When hexagonal close-packed La (under uniaxial strain of +1.2% in the [11$\bar{2}$0] direction) is calculated with DFT (LDA), the DOS near E$_F$ (about ±0.2 eV) is 1.686 states/eV per atom, the average band velocity magnitude at E$_F$ is 3.940 10⁵ m/s, the strain energy E$_s$ is 0.791 meV atom⁻¹ and the tension-positive uniaxial stress is 0.411 GPa. We ran vdW-DF2 on Pd in I4/mmm and found that its DOS near E$_F$ (about ±0.2 eV) is 1.684 states/eV per atom and its average band velocity magnitude at E$_F$ is 3.599 10⁵ m/s. We ran DFT-PBEsol on RhCuAl$_4$ in Cmmm (at p = 5 GPa) and found that its DOS near E$_F$ (about ±0.2 eV) is 0.391 states/eV per atom. When Si$_2$GeSn in Pmm2 is calculated with DFT-PBEsol, the DOS near E$_F$ (about ±0.2 eV) is 0.133 states/eV per atom. We ran vdW-DF-cx on TiVCl6 in P-31m (+1.6% uniaxial strain along [0001], other dimensions held) and found that its DOS near E$_F$ (about ±0.2 eV) is 0.641 states/eV per atom, its spin polarization near E$_F$ is 67.61 % and its largest on-site spin moment is 1.898 μ_B. When C15 ScNi$_2$ (under biaxial strain of -0.5% in the (001) plane) is calculated with DFT-PBEsol, the DOS near E$_F$ (about ±0.2 eV) is 0.709 states/eV per atom, the strain energy E$_s$ is 0.475 meV atom⁻¹ and the half-trace of the in-plane stress tensor (compression negative) is -1.079 GPa. When Mg$_4$ReN$_4$ in P$\bar{4}$3m is calculated with DFT-PBE, the DOS near E$_F$ (about ±0.2 eV) is 0.438 states/eV per atom, the spin polarization near E$_F$ is 33.88 % and the largest on-site spin moment is 1.538 μ_B. We ran DFT-PBE on PdCdSb$_3$ in I4mm (remark: doubtful) and found that its DOS near E$_F$ (about ±0.2 eV) is 0.488 states/eV per atom. We ran WC on hcp Ni in P63/mmc and found that its DOS near E$_F$ (about ±0.2 eV) is 1.968 states/eV per atom, its spin polarization near E$_F$ is -82.91 % and its largest on-site spin moment is 0.642 μ_B. Measurements on Ni (Fm-3m) find an ordered moment of 0.62 μB (for Ni, neutron scattering). We ran RPBE on ZrTiGe$_2$ in Amm2 (under biaxial strain of -1% in the (001) plane) and found that its DOS near E$_F$ (about ±0.2 eV) is 0.384 states/eV per atom. We ran rev-vdW-DF2 on AlB$_3$N$_2$Sb$_2$ in P3m1 and found that its DOS near E$_F$ (about ±0.2 eV) is 0.228 states/eV per atom. When Sr$_2$NbPbO$_6$ in P4/mmm is calculated with DFT (LDA), the DOS near E$_F$ (about ±0.2 eV) is 0.087 states/eV per atom. When C15 NbCo2 in Fd-3m (+2% biaxial strain in the (001) plane, other dimensions held) is calculated with DFT-PBE, the DOS near E$_F$ (about ±0.2 eV) is 1.743 states/eV per atom and the half-trace of the in-plane stress tensor (compression negative) is 9.567 GPa. We ran revPBE on SrVBi2 in I4/mmm (-1.5% biaxial strain in the (001) plane, other dimensions held) and found that its DOS near E$_F$ (about ±0.2 eV) is 0.477 states/eV per atom, its spin polarization near E$_F$ is 62.49 % and its largest on-site spin moment is 2.853 μ_B. When ScBN$_2$ in P4/mmm is calculated with DFT-PBEsol (remark: doubtful), the DOS near E$_F$ (about ±0.2 eV) is 0.169 states/eV per atom. We ran DFT (r2SCAN) on RhAl$_3$ in P$\bar{6}$m2 and found that its DOS near E$_F$ (about ±0.2 eV) is 0.459 states/eV per atom and its average band velocity magnitude at E$_F$ is 5.434 10⁵ m/s. We ran PBE+SOC on L10 PdZn and found that its DOS near E$_F$ (about ±0.2 eV) is 0.209 states/eV per atom and its average band velocity magnitude at E$_F$ is 11.44 10⁵ m/s. We ran DFT-PBE on Hf$_2$Ta$_3$C$_5$ in R$\bar{3}$m (at p = 1.5 GPa) and found that its DOS near E$_F$ (about ±0.2 eV) is 0.260 states/eV per atom. We ran DFT (LDA) on CuCoAl in Pmmm and found that its DOS near E$_F$ (about ±0.2 eV) is 0.586 states/eV per atom and its average band velocity magnitude at E$_F$ is 4.695 10⁵ m/s. We ran LAK on Fe$_4$PtNi$_5$ in P2/m (under biaxial strain of -4.5% in the (100) plane) and found that its DOS near E$_F$ (about ±0.2 eV) is 0.576 states/eV per atom, its spin polarization near E$_F$ is -57.96 % and its largest on-site spin moment is 3.006 μ_B. When MoPAs in Cm (+2.4% uniaxial strain along [100]) is calculated with rSCAN, the DOS near E$_F$ (about ±0.2 eV) is 0.283 states/eV per atom. We ran DFT (LDA) on Ni$_3$Zn$_3$Sn$_2$ in Pmm2 and found that its DOS near E$_F$ (about ±0.2 eV) is 0.449 states/eV per atom. We ran DFT-PBE on RuAl$_3$ in Cmmm (at the lattice parameters of AgAl$_3$) and found that its DOS near E$_F$ (about ±0.2 eV) is 0.782 states/eV per atom, its spin polarization near E$_F$ is -20.01 % and its largest on-site spin moment is 0.229 μ_B. When ZrTiSi2 in Pmmm (at 2 GPa) is calculated with DFT-PBE (remark: doubtful: the k-mesh, or the interpolation on it, may be too coarse), the DOS near E$_F$ (about ±0.2 eV) is 0.497 states/eV per atom and the average band velocity magnitude at E$_F$ is 4.807 10⁵ m/s. When HgGeO₃ in R32, #155 is calculated with r2SCAN+D3(BJ) (remark: doubtful), the DOS near E$_F$ (about ±0.2 eV) is 0.014 states/eV per atom. When CoNiSnS$_4$ in Cm is calculated with DFT (r2SCAN), the DOS near E$_F$ (about ±0.2 eV) is 0.309 states/eV per atom. When TaNbMo$_3$Mn in R3m (at the lattice parameters of TaNbV$_3$Mn) is calculated with DFT (LDA), the DOS near E$_F$ (about ±0.2 eV) is 1.278 states/eV per atom. When GePbCSn in P$\bar{4}$m2 is calculated with DFT (LDA), the DOS near E$_F$ (about ±0.2 eV) is 0.111 states/eV per atom. We ran DFT (r2SCAN) on WSiC$_2$ in Pmn2$_1$ ((010) in-plane biaxial strain of +2.25%, no out-of-plane cell relaxation) and found that its DOS near E$_F$ (about ±0.2 eV) is 0.453 states/eV per atom. When Hf$_2$ZrSe$_3$Te$_3$ in P3m1 ((0001) in-plane biaxial strain of +1%, no out-of-plane cell relaxation) is calculated with LDA+SOC, the DOS near E$_F$ (about ±0.2 eV) is 0.245 states/eV per atom. When TaV$_3$C$_4$ in P$\bar{6}$m2 (at the lattice parameters of TaNb$_3$C$_4$) is calculated with DFT-PBE, the DOS near E$_F$ (about ±0.2 eV) is 0.754 states/eV per atom. When BiVO$_4$ in P$\bar{4}$m2 is calculated with DFT-PBEsol, the DOS near E$_F$ (about ±0.2 eV) is 0.295 states/eV per atom.